Task: estimate the DFT (PBEsol) result for NbMoPd in P4/nmm, no. 129 (+1% isotropic strain within the (001) plane).
Answer: volume 16.0 A^3/atom

Task: estimate the DFT (PBEsol) result for CuCrO2 in Cmcm, no. 63 (under an applied pressure of 1.5 GPa).
Answer: max. Γ phonon freq. (computed cell) 726.1 1/cm and highest spin moment of any atom 2.374 Bohr magnetons
Experiment gives CuCrO2 (R-3m) at ambient pressure an ordered moment of 2.8 μB (single crystal, for Cr, 5 K, neutron diffraction).

Task: estimate the MS1 result for ZrNb3O6 in R-3, no. 148.
Answer: electron band mass 2.45 mₑ

Q: What does r2SCAN meta-GGA give for Cu2CdSiSe2Te2 in Fmm2, no. 42?
A: The volume is 25.1 A^3/atom.